According to PET-OMat-S+D3(BJ) (machine-learned potential), CuAlCOCl4 [P-1] (+0.5% uniaxial strain along [100]) has a softest optical mode frequency at q = 0 (negative if unstable) of 35.14 cm⁻¹.

At the PET-OMat-S (machine-learned potential) level, intermetallic WMoGa [I4mm] shows a VRH shear modulus G of 84.72 GPa, a Young's modulus E in the Hill approximation of 222.4 GPa, an elastic stiffness coefficient c<sub>11</sub> of 286.2 GPa, an elastic stiffness coefficient c<sub>12</sub> of 163.7 GPa, an elastic stiffness coefficient c<sub>13</sub> of 153.9 GPa and an elastic stiffness coefficient c<sub>33</sub> of 267.0 GPa.

At the r2SCAN level, intermetallic AgCu<sub>3</sub>Pt<sub>2</sub> [P3m1] shows a ρλ along the c-axis of 14.76 10⁻¹⁶ Ω m².

At the sX-LDA level, TlSbF6 [C2/m] (+0.5% biaxial strain in the (001) plane) shows a calculated smallest valence-to-conduction band gap at the same k-point of 5.023 eV.

According to HSE06, Al2 Ga1 In1 N4 [C2/m] (remark: without LO-TO splitting) has a highest Γ-point phonon frequency of 718 cm⁻¹.

According to HSE03, intermetallic Pd<sub>2</sub>Tl<sub>3</sub> [P-3m1] (remark: without LO-TO splitting) has a highest Γ-point phonon frequency of 143 cm⁻¹.

At the r2SCAN level, LaCu2Ga3 [P6/mmm] shows a ρλ along the c-axis of 16.26 10⁻¹⁶ Ω m².

At the HSE06 level, B1 scandium nitride (+4.5% [111] uniaxial strain) (remark: without LO-TO splitting) shows a highest Γ-point phonon frequency of 275 cm⁻¹. Measurements on ScN (Fm-3m) find a highest zone-centre phonon of 340.7 cm⁻¹ (film, spectroscopic ellipsometry).

At the LDA level, SnPtS<sub>2</sub>Te<sub>2</sub> [P2/m] (remark: doubtful: it relaxed to a cell whose proportions differ from the given one's by over 8%) shows a formation energy of -0.39 eV per atom.

According to PBEsol, ordered MgSe<sub>0.5</sub>Te<sub>0.5</sub> [I-42d] (ε<sub>biax</sub> = +2.4% in the (001) plane, all other strains zero) has an ε<sub>s</sub> of 8.1.

According to r2SCAN, the rubidium lithium zinc fluoride RbLiZnF<sub>6</sub> [P312] (uniaxial strain ∥ [0001]: +1.5%, transverse dimensions constant) has an average distance from each atom to its closest neighbor of 2.000 Å, a distance from zinc to the closest atom in its first coordination shell of 1.887 Å and a longest Zn bond length in the first coordination shell of 1.887 Å.

At the r2SCAN level, Ag1 O3 Se1 [P21/m] (+4.5% biaxial strain in (001), no Poisson relaxation) shows an E<sub>strained</sub> − E<sub>unstrained</sub> of 22.87 meV/atom and a mean biaxial stress (tension positive) of 5.684 GPa.